Simulation summary

Compound, Space group, System, Functional, Remark, Volume [Å³/atom], measured
FePd5, P-62m, -, EAM (force field), -, 14.3, -
Zr₃Ga, Pm3̄n, -, LDA, -, 19.5, -
Ag₃AuSe₂, R32, -, r²SCAN, -, 22.3, Ag3AuSe2 (I4132): volume 20.62 Å³/atom (diffraction)
SrTiO₃, Imma, -, mBEEF, -, 12.0, SrTiO3 (Pm-3m): volume 11.85 Å³/atom (diffraction)
Cu3PSSe3, Cm, -, r²SCAN+D4+SOC, -, 19.3, -
Mn₄Al₄Si₃Ge, I4mm, -, PBEsol, -, 13.8, -
NbPtZn, P6̄m2, -, HISS, -, 15.2, -
Fe₄HfSi₃, P4/mmm, -, r²SCAN, -, 11.4, -
InCuSe₂, R3̄m, -, rev-vdW-DF2, -, 27.4, InCuSe2 (I-42d): volume 24.26 Å³/atom (diffraction)
FeRuCuAl₃, I4/mmm, -, BEEF-vdW, -, 13.0, -
ordered Sc₀.₅Al₀.₅N, P4/mmm, at 2 GPa, r²SCAN, -, 10.0, -
Mo₆CuAl, Pm3̄, -, HSE12s, -, 14.6, -
ordered Si₀.₅Ge₀.₅Cl₂, Pmn2₁, -, HSE06+D3, -, 30.4, -
Mg₂HfZn₆, P6/mmm, -, PBEsol, -, 16.2, -
NbSiP, P4/nmm, -, MS1, -, 15.1, -
BaMg₂N₂, P3̄m1, at 12 GPa, LAK, -, 14.3, -
Mg₂Pd₃Sb, P3̄m1, -2.4% biaxial strain in the (0001) plane, HSE06, -, 16.1, -
Lu₆P₃TeSe₂, C2/m, -, PET-MAD-S 1.6 (machine-learned potential), -, 22.3, -
Cs₃WO₃F₃, R3, -, PBEsol, -, 21.2, -
HfSnO₄, Cmmm, -1.5% biaxial strain in the (001) plane, PET-OMAD-S (machine-learned potential), -, 12.1, -
MgScPtCu, F4̄3m, -, PET-MAD-S 1.6 (machine-learned potential), -, 16.3, -
Zr₂CoNi, P2₁/m, -, PET-OMAD-S (machine-learned potential), -, 15.9, -
beta-BeO, -, +3% uniaxial strain along [100], LDA, -, 7.1, unstrained BeO (P42/mnm): volume 6.97 Å³/atom (diffraction)
PdNi₂Ge₄, R3̄m, -, PBEsol, -, 15.0, -
Cu4Ni2Sn3Sb3, R32, +1% biaxial strain in the (11-20) plane, LDA, -, 17.7, -
SrClBr, R3̄m, +0.5% biaxial strain in the (11-20) plane, r²SCAN, -, 31.4, -
Cs₂NaInBr₄, P2/m, -, PBEsol, -, 37.8, -
ZrPd₂Au, I4/mmm, at 5 GPa, r²SCAN, -, 16.3, -
Sr₂Sn, Fm3̄m, -, PBEsol, -, 41.4, Sr2Sn (Pnma): volume 37.95 Å³/atom (diffraction)
InBNP, P3m1, -, LAK, -, 14.3, -
WMoSe4, Cm, -, GFN1-xTB (tight binding), doubtful: it relaxed to a cell whose proportions differ from the given one's by over 8%, 19.2, -
Mo₂NiGa, F4̄3m, -, PBEsol, -, 13.9, -